{"formula": "hcp Gd", "sg": "P63/mmc", "case": "(0001) surface, 8.5 Å film", "xc": "DFT (PBEsol)", "magnetic moment per atom [μ_B/atom]": 7.85}
{"formula": "SnTiCd2O6", "sg": "R3, No. 146", "xc": "MACE-MPA-0 (machine-learned potential)", "average volume per atom [Å³/atom]": 12.9}
{"formula": "Zr2SiGe", "sg": "Pmn21", "case": "(010) surface, 14.0 Å film", "xc": "DFT (r2SCAN)", "remark": "doubtful: it includes the strain energy of another functional's geometry", "surface formation energy [J m⁻²]": 2.18}
{"formula": "TaAgK2S4", "sg": "Fddd, No. 70", "case": "(010) slab, 16.9 Å thick film", "xc": "DFT-LDA", "conduction band minimum below the vacuum level [eV]": 3.42}
{"formula": "NaCl-type sodium bromide", "case": "(001) slab, 14.8 Å thick film", "xc": "DFT (r2SCAN)", "conduction band minimum below the vacuum level [eV]": 1.57, "experiment": "NaBr (Fm-3m): electron affinity = 0.4 eV (experimental parameter quoted from the review by Poole et al.)"}
{"formula": "ReCoP", "sg": "Pnma", "case": "(010) surface, 5.6 Å film", "xc": "PW91", "theoretical energy gap [eV]": 0.00}
{"formula": "nickel monoaluminide", "sg": "R-3m, No. 166", "case": "(11-20) slab, 6.8 Å thick film", "xc": "DFT-LDA", "WF [eV]": 4.40, "experiment": "NiAl (CsCl structure (B2), Pm-3m): work function = 4.81 eV ((110) face, photoemission low-energy cutoff)"}
{"formula": "Cd7ZnS4Se3Te", "sg": "Pm, No. 6", "xc": "DFT (PBE)", "calculated density [g/cc]": 5.029, "mean nearest-neighbor separation [Å]": 2.564, "length of lattice vector a [Å]": 7.429, "lattice parameter b [Å]": 4.287, "cell length c [Å]": 14.15, "cell angle beta (conventional cell) [deg]": 99.92}
{"formula": "Al6WTi", "sg": "C2/m, No. 12", "case": "(010) slab, 3.8 Å thick film", "xc": "DFT (PBE)", "average DOS within approximately ±0.2 eV of the Fermi level [states/eV per atom]": 1.103}
{"formula": "PtSnS2Se2", "sg": "Pm, No. 6", "case": "sheet, 1 ML", "xc": "rev-vdW-DF2", "remark": "doubtful", "ionization energy [eV]": 5.50}
{"formula": "Sc2Ta2GaAs", "sg": "F222", "xc": "MACE-MPA-0 (machine-learned potential)", "average volume per atom [Å³/atom]": 17.9}
{"formula": "VTiSi4", "sg": "P2/c, No. 13", "xc": "DFT-LDA", "shortest nearest-neighbor distance [Å]": 2.438}
{"formula": "anti-CdI2-type tantalum hemicarbide", "case": "(11-20) slab, 4.6 Å thick film", "xc": "PET-OMat-S (machine-learned potential)", "surface formation energy [J m⁻²]": 3.28}
{"formula": "Be4Mg2P3N", "sg": "Cm, No. 8", "xc": "DFT (PBE)", "remark": "doubtful: it includes the strain energy of another functional's geometry", "formation energy per atom [eV per atom]": -0.46}
{"formula": "CdZnS2", "sg": "R3m", "xc": "PBEsol+D3(BJ)+U", "theoretical maximum bandgap in the neighbourhood of the Fermi energy [eV]": 1.255, "theoretical energy gap between occupied and unoccupied states [eV]": 1.255}
{"formula": "Ge3Si3N8", "sg": "P-6", "case": "Sb substituting for Si, 1 in 6", "xc": "DFT (PBE)", "length of lattice vector a [Å]": 8.009, "cell length c [Å]": 3.088, "average distance from the dopant site to its 4 nearest neighbors [Å]": 2.055, "volumetric strain based on volume per atom [%]": 4.642}
{"formula": "NiFeB", "sg": "Ima2, No. 46", "case": "(010) slab, 10.0 Å thick film", "xc": "DFT (PBEsol)", "average DOS within approximately ±0.2 eV of the Fermi level [states/eV per atom]": 0.759, "spin polarization around the Fermi energy [%]": -48.77, "highest spin magnetic moment among all atomic sites [μ_B]": 2.484}
{"formula": "wurtzite cadmium oxide", "case": "(10-10) slab, 9.3 Å thick film", "xc": "DFT (r2SCAN)", "remark": "doubtful: it includes the strain energy of another functional's geometry", "surface formation energy [J m⁻²]": 0.97, "experiment": "CdO (Fm-3m): mean surface energy = 0.5 J/m² (rough surface enthalpy from heat of dissolution of powder, heat of solution calorimetry)"}
{"formula": "TiNbCN", "sg": "C2/m", "xc": "DFT (PBEsol)", "average DOS within approximately ±0.2 eV of the Fermi level [states/eV per atom]": 0.353, "Voigt–Reuss–Hill shear modulus [GPa]": 195.4, "E_VRH [GPa]": 481.9, "ν (Hill average)": 0.233, "longitudinal wave velocity of the polycrystalline aggregate [km/s]": 9.107, "aggregate shear-wave velocity V_S [km/s]": 5.370, "experiment": "TiNbCN (alloy, Fm-3m): Young's modulus = 460 GPa (sound velocity), Poisson's ratio = 0.22 (sound velocity)"}
{"formula": "Nb2Ca3Sr3O8", "sg": "Fmmm, No. 69", "xc": "DFT (r2SCAN)", "formation energy per atom [eV per atom]": -2.48}
{"formula": "theta-alumina", "case": "(110) slab, 11.4 Å thick film", "xc": "DFT (PBEsol)", "theoretical smallest valence-to-conduction band gap at the same k-point [eV]": 3.226, "experiment": "bulk Al2O3 (R-3c): band gap = 9.6 eV (XPS valence edge plus core-level electron energy loss onset)"}
{"formula": "silver pertechnetate", "sg": "I4_1/a, No. 88", "case": "Va_{Ag}^{0}, 24 atoms per supercell", "xc": "hybrid DFT (HSE06)", "theoretical maximum bandgap in the neighbourhood of the Fermi energy [eV]": 2.211, "theoretical energy gap between occupied and unoccupied states [eV]": 0.000, "total spin moment per cell [μ_B]": 1, "highest spin magnetic moment among all atomic sites [μ_B]": 0.193}
{"formula": "Zn2SSe", "sg": "R3m, No. 160", "case": "P_{Se}, 1/7 substitution", "xc": "DFT (PBEsol)", "length of lattice vector a [Å]": 3.855, "cell length c [Å]": 19.13, "average distance from the dopant site to its 4 nearest neighbors [Å]": 2.288, "volumetric strain based on volume per atom [%]": -0.997}
{"formula": "IrTiO4", "sg": "Cmmm, No. 65", "case": "Al_{Ir}, 1/4 substitution", "xc": "DFT (PBEsol)", "average DOS within approximately ±0.4 eV of the Fermi level [states/eV per atom]": 0.353}
{"formula": "W2Ta", "case": "(10-10) film, ~8 Å thick ({211} of the parent cubic lattice)", "xc": "vdW-DF-cx", "average DOS within approximately ±0.2 eV of the Fermi level [states/eV per atom]": 0.989}
{"formula": "ZnMgO2", "sg": "R-3m, No. 166", "xc": "DFT (PBE)", "length of lattice vector a [Å]": 3.037, "cell length c [Å]": 29.72}
{"formula": "yttrium orthoaluminate", "sg": "R-3c, No. 167", "case": "(11-20) slab, 7.9 Å thick film", "xc": "DFT (PBEsol)", "surface formation energy [J m⁻²]": 1.44}
{"formula": "HfTi3Si3Ge", "sg": "Pm", "xc": "WC", "average DOS within approximately ±0.4 eV of the Fermi level [states/eV per atom]": 0.389}
{"formula": "BiSbSeTe2", "case": "sheet", "xc": "DFT (PBEsol)", "formation energy per atom [eV per atom]": -0.17}
{"formula": "AlGa3As4", "sg": "R3m, No. 160", "case": "(11-20) slab, 4.0 Å thick film", "xc": "DFT (r2SCAN)", "remark": "doubtful: it includes the strain energy of another functional's geometry", "surface formation energy [J m⁻²]": 0.60}
{"formula": "Al5PAs3Sb", "sg": "P1, No. 1", "case": "Va_{Al}^{0} (next to 1 As, 2 P and 1 Sb), pure-element reservoirs, 30-atom supercell", "xc": "MACE-MPA-0+D3(BJ) (machine-learned potential)", "E_form [eV]": 2.73}
{"formula": "hafnium(IV) nitride", "sg": "I-43d, No. 220", "case": "Va_{Hf}^{0}, supercell of 28 atoms, under nitrogen-rich conditions", "xc": "DFT (r2SCAN)", "E_form [eV]": 9.15}